Simulation summary

compound  symmetry  system  theory  remark  result  experiment
defect chalcopyrite CdGa2Se4  I-4  -  HSE06 with spin-orbit coupling where it matters, averaged at 300 K, over all directions  -  HSE06 mean hole effective mass m_h* 0.82 m₀  -
barium manganese fluoride BaMn₂₃F₄₈  P1  -  r²SCAN+U  -  maximum on-site magnetic moment 4.28 μ_B; spontaneous magnetization 0.06 T; energy of the lowest non-ferromagnetic order relative to the ferromagnetic state -17 meV per magnetic atom  -
Fe5RhGa6  Cmmm  -  r²SCAN  -  G 64 GPa; tensile modulus 167 GPa  -
Ba2Cu2Al  R-3m  -  r²SCAN  the magnetic order is undecided  magnetization M 0.1 μB/atom  -
Zn₂SiO₄-IV  -  ruthenium on the silicon site  the study of a defect (r²SCAN, against HSE06's band edges)  -  ΔE_f of the defect at midgap under optimal growth conditions for its formation 2.47 eV  -
barium hafnium tin oxide Ba₁₅Hf₁₆SnO₄₈  R3m  spin-restricted  r²SCAN0  -  atomic volume 14 A^3/atom  -
zirconium zinc oxide Zr₃Zn₂O  P4₁32  interstitial nitrogen atom  r²SCAN  -  volume occupied by a single inserted N atom 11.3 Å³; change in total magnetization of the cell upon insertion of one N atom -1.23 μ_B  -
intermetallic HfZn  Pm3̄m  (221)-oriented surface  r²SCAN  -  work function 4.0 eV  -
Li₁₆Tl₁₅AgZn₁₆S₃₂  P1  -  r²SCANh  -  D_calc 5.31 g cm⁻³  -
intermetallic NpGa₄  Imma  -  r²SCAN  -  G 50 GPa; tensile modulus 123 GPa  -
Sc₅As₄Te  Immm  interstitial nickel atom  r²SCAN  -  E_b of one added Ni atom -0.32 eV; volume occupied by a single inserted Ni atom 10.0 Å³; change in total magnetization of the cell upon insertion of one Ni atom 0.00 μ_B  -
TaVGeC  P6₃mc  -  r²SCAN  -  calculated VBM–CBM gap 0.0 eV  -
t-BaSnF₄  -  -  r²SCAN+rVV10  -  calculated VBM–CBM gap 3.8 eV  -
YPS  Pnma  -  r²SCAN  -  bulk modulus B 85 GPa  -
CaZnSi₃O₈  P1̄  -  r²SCAN  -  hole polaron level depth (ε_pol − E_VBM) 1.98 eV; STH binding energy 0.82 eV  -
cubic CsCdBr₃  -  -  HSE06  -  calculated E_g^dir 2.42 eV  CsCdBr3 (P63/mmc): optical gap = 4.1 eV (experimental value quoted from earlier work)
C49 TiSi2  Cmcm  -  the RPA on formation and cohesion (on r²SCAN's orbitals)  from hcp Ti  formation energy in the random phase approximation -0.47 eV/atom  TiSi2 (Fddd): formation enthalpy = -160 kJ/mol (mass spectrometry)
zinc indium sulfide Zn₅In₂S₈  I4̄m2  -  r²SCAN  -  atomic volume 22 A^3/atom  -
Zn₂AlO₂N  Cmc2₁  -  an optimally tuned hybrid with spin-orbit coupling  -  calculated VBM–CBM gap 4.1 eV  -
rubidium thallium selenide RbTlSe₃  P2₁/c  -  r²SCAN  -  D_calc 4.78 g cm⁻³; energy relative to competing phases 43 meV/atom; cohesive energy per atom 2.69 eV/atom  -
Ba₂B₁₀O₁₇  P1̄  -  r²SCAN  -  D_calc 3.47 g cm⁻³; energy relative to competing phases -2 meV/atom; cohesive energy per atom 6.71 eV/atom  -
CaCN₂  R3̄m  -  the study of doping limits (r²SCAN+rVV10, against HSE06's band edges)  -  CBM energy minus n-type Fermi-level pinning energy -0.01 eV; E_pin(p-type) − E_VBM 0.82 eV  -
zirconium aluminum nitride Zr₃Al₃N  Fd3̄m  -  r²SCAN  -  lowest antisite pair formation energy 3.02 eV  -
WO(SO₄)₂  P2₁/c  -  r²SCAN  -  D_calc 3.73 g cm⁻³; energy relative to competing phases -47 meV/atom; cohesive energy per atom 4.85 eV/atom  -